Pb7Se3Te4 (R-3m), +1.6% uniaxial strain along [0001]; PET-OMAD-S (machine-learned potential); volume per atom: 31.3 Å³/atom
platinum (#166); LDA; volume per atom: 14.9 Å³/atom [measured: Pt (Fm-3m): volume 15.09 Å³/atom (diffraction)]